formula, symmetry, system, method, volume [Å³/atom], expt.
RbAlO₂ (rubidium aluminate), Fd-3m, +2.4% biaxial strain in the (001) plane, PET-OMAD-S (machine-learned potential), 16.5, unstrained RbAlO2 (Fd-3m): volume 15.47 Å³/atom (diffraction)
VNb₃C₂N₂, Cm, -1% uniaxial strain along [001], DFT-PBEsol, 10.4, -
PtSi (platinum monosilicide), P6₃/mmc, at 12 GPa, DFT-PBEsol, 14.9, PtSi (Pnma) at ambient pressure: volume 14.79 Å³/atom (diffraction)
AlPO₄ (aluminum orthophosphate), I-4, -2.25% biaxial strain in the (001) plane, MACE-MPA-0 (machine-learned potential), 15.8, unstrained AlPO4 (I-4): volume 12.94 Å³/atom (diffraction)